| compound | space group | system | method | result | expt. |
|---|---|---|---|---|---|
| NbHf₂ScO₈ | No. 82 | - | DFT-r2SCAN | lattice constant a 5.037 Å; lattice constant c 10.39 Å | - |
| AlGa₂PAs₂ | No. 5 | Pb_Al defect, 1 out of 6 | DFT-r2SCAN | lattice constant a 5.638 Å; lattice constant b 16.93 Å; lattice constant c 5.648 Å; mean distance from the doped site to its 4 nearest neighbours 2.715 Å; change in volume per atom 2.382 % | - |
| Cu₂Co₃Y | No. 191 | Fe_Co defect, 1 out of 18 | DFT-r2SCAN | lattice constant a 4.859 Å; lattice constant c 4.129 Å; mean distance from the doped site to its 8 nearest neighbours 2.462 Å; change in volume per atom 0.142 % | - |
| SnSc₃ | No. 221 | - | DFT-PBEsol | lattice constant a 4.441 Å; density 4.807 g/cm³; mean distance to the nearest neighbour 3.140 Å; shortest distance between two atoms 3.140 Å | - |
| TlNaO₂ | No. 194 | Pb_Na defect, 1 out of 8 | DFT-r2SCAN | lattice constant a 3.386 Å; lattice constant c 11.38 Å; mean distance from the doped site to its 6 nearest neighbours 2.524 Å; change in volume per atom 3.262 % | - |
| Mg3Au2In | P4/mmm | - | DFT-r2SCAN | lattice constant a 3.266 Å; lattice constant c 10.87 Å; density 8.327 g/cm³; mean distance to the nearest neighbour 2.873 Å; shortest distance between two atoms 2.803 Å | - |
| YPo | No. 225 | - | DFT-r2SCAN | lattice constant a 6.337 Å; density 7.776 g/cm³; mean distance to the nearest neighbour 3.168 Å; mean distance from Po to its 6 nearest neighbours 3.168 Å | a = 6.251 Å (diffraction) |
| α-Sn | Fd-3m | Te substituting for Sn, 1 in 32 | DFT-r2SCAN | lattice constant a 6.607 Å; mean distance from the doped site to its 4 nearest neighbours 3.006 Å; change in volume per atom 1.835 % | - |
| NiPt₂Cr | No. 123 | - | DFT-r2SCAN | lattice constant a 3.847 Å; lattice constant c 3.693 Å | - |
| AlPtCa | No. 57 | - | DFT-r2SCAN | lattice constant a 5.860 Å; lattice constant b 7.517 Å; lattice constant c 5.664 Å | - |
| ordered In₀.₂₅Ga₀.₇₅Te₀.₂₅Se₀.₇₅ | No. 156 | - | r2SCAN+D3(BJ) | lattice constant a 3.901 Å; lattice constant c 16.64 Å | - |
| InSb₅Te₉ | No. 8 | Br_Te defect (site 4 of 9), with 5.56% bromine | r2SCAN+D3(BJ) | lattice constant a 20.81 Å; lattice constant b 4.257 Å; lattice constant c 14.27 Å; mean distance from the doped site to its 3 nearest neighbours 3.114 Å; change in volume per atom 0.271 % | - |
| GaPt₆Cr | No. 123 | Sn_Ga defect, 1 out of 4 | DFT-r2SCAN | lattice constant a 3.919 Å; lattice constant c 7.845 Å; mean distance from the doped site to its 12 nearest neighbours 2.814 Å; change in volume per atom 1.160 % | - |
| Al₃GaLa | No. 107 | - | DFT-r2SCAN | lattice constant a 4.319 Å; lattice constant c 11.10 Å | - |
| ordered YTe₀.₅S₀.₅ | No. 194 | N_S defect, 1 out of 8 | DFT-r2SCAN | lattice constant a 4.027 Å; lattice constant c 13.95 Å; mean distance from the doped site to its 6 nearest neighbours 2.513 Å; change in volume per atom -1.742 % | - |
| SnZnCu₁₄ | No. 38 | - | DFT-r2SCAN | lattice constant a 8.386 Å; lattice constant b 5.288 Å; lattice constant c 8.847 Å | - |